monoclinic Ta3NbO8 (space group No. 5); r²SCAN; shear modulus 115 GPa; Young's modulus 296 GPa
rhombohedral Ni7Ga9 (space group No. 146); PBE; net magnetization 0.0 μB per atom
Tl2HfO2F2 (space group I4/mmm); HSE06; mean atomic volume 19 A^3/atom
tetragonal Ti2Co (space group No. 140), non-spin-polarized; PBE; mean atomic volume 15 A^3/atom; vs lab value: Ti2Co (Fd-3m): volume 12.70 Å³/atom (diffraction)
orthorhombic AgTaCl7 (space group No. 74); r2SCAN+rVV10; mean atomic volume 27 A^3/atom
hexagonal Ca5Sb3H (space group No. 193); PBE; mass density 3.90 g/cm³; formation energy ΔE_cp relative to the most competing phases -53 meV/atom; atomisation energy per atom 3.19 eV per atom; DOS at E_F 0.01 per eV per atom
orthorhombic CaNi4Sn (space group No. 65); r2SCAN+rVV10; net magnetization 0.0 μB per atom
rhombohedral Li4Bi4Cu2S9 (space group No. 166); r2SCAN+D4; mean atomic volume 21 A^3/atom